[PBEsol] Si4GeCSn2 (Cm), -0.75% biaxial strain in the (001) plane: DOS near E_F (about ±0.2 eV) = 0.128 states/eV per atom, strain energy E_s = 1.140 meV per atom, ⟨σ_∥⟩ (tension positive) = -1.119 GPa
[WC] FeCoAgPb (F-43m), constrained to the FeCoCuPb lattice (remark: doubtful): DOS near E_F (about ±0.2 eV) = 0.414 states/eV per atom, spin polarization near E_F = -8.80 %
[PBE] delta-AuSn (P63/mmc): DOS near E_F (about ±0.2 eV) = 0.333 states/eV per atom, average Fermi velocity = 11.33 10⁵ m/s
[GFN1-xTB (tight binding)] SbB3N4 (Pmm2), constrained to the AlB3N4 lattice (remark: doubtful: it relaxed to a cell whose proportions differ from the given one's by over 8%): DOS near E_F (about ±0.2 eV) = 0.450 states/eV per atom
[PBE] CsMn2P2 (I4/mmm): DOS near E_F (about ±0.2 eV) = 0.658 states/eV per atom, spin polarization near E_F = -68.15 %, maximum local spin moment = 1.876 Bohr magnetons [expt.: ordered moment = 2.94 μB (for Mn, 3.5 K, neutron powder diffraction)]
[PBEsol] NiIr (Pm-3m), at 1.5 GPa: DOS near E_F (about ±0.2 eV) = 1.142 states/eV per atom, average Fermi velocity = 4.074 10⁵ m/s
[LDA] ScBN2 (Pmm2), constrained to the GaBN2 lattice: DOS near E_F (about ±0.2 eV) = 0.172 states/eV per atom
[RPBE] Ag (Fm-3m): DOS near E_F (about ±0.2 eV) = 0.283 states/eV per atom, average Fermi velocity = 13.76 10⁵ m/s, modulus of rigidity (Hill average) = 23.42 GPa, isotropic Young's modulus in the Voigt–Reuss–Hill (VRH) scheme = 63.58 GPa, c11 = 91.28 GPa, c12 = 65.91 GPa [expt.: shear modulus = 29 GPa (polycrystal, cast block, average over directions, torsion), Young's modulus = 76 GPa (fcc), C11 = 120 GPa (fcc, single crystal, 298 K), C12 = 89.7 GPa (single crystal, 293 K, isothermal)]
[rev-vdW-DF2] Sb2Se2Te (R3m), constrained to the Ga2Se2Te lattice: DOS near E_F (about ±0.2 eV) = 0.212 states/eV per atom
[r2SCAN+rVV10] 1T-TaS2: DOS near E_F (about ±0.2 eV) = 0.449 states/eV per atom, average Fermi velocity = 5.795 10⁵ m/s
[LDA (VWN)] CdSe (Fm-3m), +3.6% uniaxial strain along [111], other dimensions held (remark: doubtful): DOS near E_F (about ±0.2 eV) = 0.250 states/eV per atom
[PBEsol] ordered Sn0.375Ge0.625 (P3m1), +2.25% strain applied along the [11-20] axis: DOS near E_F (about ±0.2 eV) = 0.153 states/eV per atom, strain energy E_s = 2.464 meV per atom, axial stress under uniaxial loading (tensile positive) = 1.444 GPa
[r2SCAN+rVV10] CdGe2SnO5 (P3m1): DOS near E_F (about ±0.2 eV) = 0.082 states/eV per atom
[PBEsol] IrPtAl2 (P4/mmm): DOS near E_F (about ±0.2 eV) = 0.238 states/eV per atom, average Fermi velocity = 8.643 10⁵ m/s
[AM05] AgCuAl2 (R3m): DOS near E_F (about ±0.2 eV) = 0.294 states/eV per atom
[PBEsol] YAu2Si2 (I4/mmm): DOS near E_F (about ±0.2 eV) = 0.241 states/eV per atom
[PBEsol] Sc3YN (Pm-3m): DOS near E_F (about ±0.2 eV) = 1.625 states/eV per atom
[revPBE] AlB2-type TiB2, biaxially strained by -3% in the (11-20) plane: DOS near E_F (about ±0.2 eV) = 0.112 states/eV per atom
[PBE] Ga3AsBi2 (Imm2): DOS near E_F (about ±0.2 eV) = 0.085 states/eV per atom
[PBE+rVV10L] LuNbSe4 (P-6m2), biaxially strained by +1% in the (0001) plane: DOS near E_F (about ±0.2 eV) = 1.120 states/eV per atom
[PBEsol] CaPb3 (Pm-3m) (remark: doubtful: the k-mesh, or the interpolation on it, may be too coarse): DOS near E_F (about ±0.2 eV) = 0.474 states/eV per atom, average Fermi velocity = 4.936 10⁵ m/s
[PBEsol] orthorhombic NiGe: DOS near E_F (about ±0.2 eV) = 0.304 states/eV per atom
[revPBE] AuCu3Sn4 (C2/m): DOS near E_F (about ±0.2 eV) = 0.316 states/eV per atom
[PW91] IrSn2 (Fm-3m), at 2 GPa: DOS near E_F (about ±0.2 eV) = 0.455 states/eV per atom, average Fermi velocity = 7.347 10⁵ m/s